At the DFT-r2SCAN level, Rb2SrCdAs2 (P-4m2) shows a me* of 0.14 m₀. At the revTPSS level, PtO (P42/mmc) shows a calculated energy band gap of 0.00 eV. Measurements on PtO (phase not stated) find a band gap of 1.3 eV (anodic passive film on the metal). At the DFT-PBEsol level, FrCs2I3Cl6 (C2/m) shows a total (electronic + ionic) dielectric constant of 8.8. According to PET-OMat-S (machine-learned potential), half-Heusler niobium iron antimonide has a directionally averaged lattice thermal conductivity κL at room temperature of 24.91 W/m·K and an isotopically pure lattice thermal conductivity κ_pure at room temperature, averaged over x, y and z of 25.14 W/m·K. As measured, NbFeSb (F-43m) has a thermal conductivity of 14 W/(m K) (polycrystal, 295 K, laser flash). At the DFT-PBEsol level, Ag5Pt (Pmmm) shows a bulk modulus K of 141 GPa. According to optB86b-vdW, Y2AlN3 (Immm) (+2.4% biaxial strain in the (010) plane, other dimensions held) has a strain-induced change in total energy of 18.00 meV atom⁻¹ and an average in-plane normal stress (+ tensile, − compressive) of 9.233 GPa. According to DFT-HSE06, NbAu (Pmma) has a ΔEf of -0.09 eV atom⁻¹. At the r²SCAN+rVV10 level, ReSSe (C2/m) shows a ρ of 8.901 g/cm3, an avg. NN distance rNN of 2.446 Å, a lattice constant a of 13.07 Å, a length of lattice vector b of 3.138 Å, a cell length c of 5.446 Å and a lattice parameter β (conventional cell) of 96.95 degrees. At the DFT (LDA) level, BaSrO4 (Cmmm) shows a me* of 0.57 m₀. At the DD-RSH-CAM+SOC level, RbZn2BO3Cl2 (R32) (at 6 GPa) shows a calculated direct gap Eg,dir of 7.899 eV. According to DFT-HSE06, YLaAgCu (F-43m) (remark: doubtful: it includes the strain energy of another functional's geometry) has a ΔEf of -0.23 eV atom⁻¹. According to DFT-r2SCAN, Sr4CdO5 (I4/mmm) has a ΔEf of -2.62 eV atom⁻¹. According to PET-OMAD-S (machine-learned potential), NaLiBe2Sb2 (P-3m1) has a V/N of 19.4 Å³ per atom. At the DFT-r2SCAN level, ilmenite-type magnesium metasilicate (+1.5% uniaxial strain along [0001]) shows a mean strain normal to the load axis of -0.188 %. At the DFT-HSE06 level, Al2In2PAsSb2 (Cm) shows a V/N of 27.9 Å³ per atom. According to DFT-PBEsol, Rh2IrCu3 (Amm2) has a density of states N(E) averaged over approximately EF ± 0.4 eV of 1.109 states/eV per atom and a maximum zone-centre phonon frequency ω_max of the modelled cell of 261.5 1/cm. At the DFT-PBEsol level, Ca4OS3 (Pmn21) shows a V/N of 24.5 Å³ per atom. According to HISS, PbGe8C (R3m) has a V/N of 21.7 Å³ per atom. According to DFT-r2SCAN, CaIn3Al (I4mm) (at 2 GPa) has a lattice constant a of 4.657 Å, a cell length c of 11.62 Å, a ρ of 5.424 g/cm3, an avg. NN distance rNN of 2.840 Å and a d_avg (In site to first-shell neighbours) of 2.838 Å. According to SCAN, TiAg2In (F-43m) has a ΔEf of -0.02 eV atom⁻¹. At the DFT-r2SCAN level, InGaNAs (R3m) shows a ΔEf of -0.05 eV atom⁻¹. According to DFT-r2SCAN, CdAl4P4Te (R3m) (-1% uniaxial strain along [11-20]) (remark: without LO-TO splitting) has a top zone-centre optical mode of 454 1/cm. According to DFT-HSE06, Pt2AgGa (Fmmm) has a calculated energy band gap of 0.00 eV. At the SG4 level, Cu2HgSnSTe3 (Cm) (at 4.5 GPa) shows a V/N of 25.1 Å³ per atom. At the DFT-PBEsol level, IrCuIn4 (P4/mmm) shows a frequency of the lowest Γ-point optical mode (negative values denote imaginary frequencies) of 80.41 1/cm, a ρph(300 K) in the ab plane of 9.757 micro-ohm cm, a c-axis ρe-ph at room temperature of 11.23 micro-ohm cm, an EPC constant λ of 0.396 and a mean free path of electrons at room temperature of 10.58 nm. According to DD-RSH-CAM, Ca2H3Br (P-3m1) has a calculated direct gap Eg,dir of 3.608 eV. At the DFT-PBEsol level, YTeF (P63mc) (on the lattice of YSeF) (remark: doubtful: two programs disagree under PBEsol) shows a double refraction (ne − no) of 0.066. According to PET-OMAD-S (machine-learned potential), divanadium hydride (V2H) (C222) has a polycrystalline shear modulus in the Voigt-Reuss-Hill approximation of 63.72 GPa, a Young's modulus (Voigt–Reuss–Hill average) of 171.4 GPa, an isotropic Poisson ratio (VRH) of 0.345, a speed of sound (longitudinal, polycrystalline) of 6.696 km/s, a transverse acoustic velocity vT in polycrystalline form of 3.256 km/s and a Debye characteristic temperature from elastic data of 514.7 K. According to DFT-PBEsol, Al5N2P3 (Imm2) (remark: without LO-TO splitting) has a top zone-centre optical mode of 688 1/cm. According to DFT-PBEsol, Cu2AgAl3O6 (C2/m) has a total (electronic + ionic) dielectric constant of 9.9. At the DFT-PBEsol level, Ti4IrRh (P4/mmm) shows a ΔEf of -0.68 eV atom⁻¹. According to DFT-r2SCAN, Cu2ZnSnSe4 (I-42m) has a V/N of 23.1 Å³ per atom. When Cu2ZnSnSe4 (I-42m) is measured, the volume is 22.93 Å³/atom (diffraction).